Simulation summary

tetragonal Sn3Si (space group No. 115) (-4.5% biaxial strain in the (100) plane, other dimensions held) was studied in LDA, where its energy difference ΔE with respect to the unstrained lattice equals 54.80 meV atom⁻¹ and its half-trace of the in-plane stress tensor (compression negative) equals -6.729 GPa. Within r2SCAN, orthorhombic VCuO4 (space group No. 74) is found to have an a of 5.613 Å, a b of 6.131 Å, a lattice constant c of 7.534 Å, a calculated density of 4.572 g/cm3, an average nearest-neighbor distance of 1.758 Å and a d_min(V–first shell) of 1.674 Å. Within MACE-MPA-0+D3(BJ) (machine-learned potential), monoclinic HfSSe (space group No. 10) is found to have a softest optical mode frequency at q = 0 (negative if unstable) of 53.00 cm-1. hexagonal Ru3Rh (space group No. 187) was studied in r2SCAN, where its softest optical mode frequency at q = 0 (negative if unstable) equals 126.0 cm-1. Within MACE-MPA-0+D3(BJ) (machine-learned potential), rhombohedral Al2NP (space group No. 160) is found to have a softest optical mode frequency at q = 0 (negative if unstable) of 73.84 cm-1. Within WC, cubic Al2PAs (space group No. 216) (remark: doubtful: it includes the strain energy of another functional's geometry) is found to have a formation energy of -0.5 eV per atom. tetragonal BaSrIrO4 (space group No. 107) (-1.2% biaxial strain in the (001) plane) was studied in PBEsol, where its ε_⊥ (normal to the (001) plane) equals 0.688 %. FeBC (space group P63mc) (-1% biaxial strain in the (11-20) plane) was studied in PBE, where its volume equals 8 A^3/atom. Within PBE, hexagonal NbWCo6 (space group No. 187) (spins alternating (0001) planes) (remark: doubtful) is found to have a D(E) averaged from about 0.2 eV below to about 0.2 eV above E_F of 1.014 states/eV per atom. Within WC, orthorhombic WTiO4 (space group No. 65) (at 8 GPa) is found to have a D(E) averaged from about 0.2 eV below to about 0.2 eV above E_F of 0.560 states/eV per atom. cubic sodium auride (NaAu) (space group No. 227) was studied in PBEsol, where its volume equals 20 A^3/atom. Within PET-MAD-S 1.6+D3(BJ) (machine-learned potential), YGa2N3 (space group P-3m1) is found to have a softest optical mode frequency at q = 0 (negative if unstable) of -86.26 cm-1. Within SevenNet-0 (machine-learned potential), trigonal copper(I) aluminate (CuAlO2) (space group No. 156) (remark: without LO-TO splitting) is found to have a maximum zone-center phonon frequency (no LO-TO splitting) of 818 cm-1. As measured, CuAlO2 (delafossite, R-3m) has a highest zone-centre phonon of 767 cm⁻¹ (powder, Raman spectroscopy). Within PBE, hexagonal hafnium monocarbide (HfC) (space group No. 186) (-1.5% biaxial strain in the (0001) plane) is found to have a volume of 16 A^3/atom. orthorhombic Sc2InAlN4 (space group No. 47) (-1.5% biaxial strain in the (001) plane) was studied in PET-OMat-S (machine-learned potential), where its volume equals 11 A^3/atom. cubic ScZrCo4 (space group No. 216) was studied in r2SCAN, where its D(E) averaged from about 0.2 eV below to about 0.2 eV above E_F equals 0.977 states/eV per atom.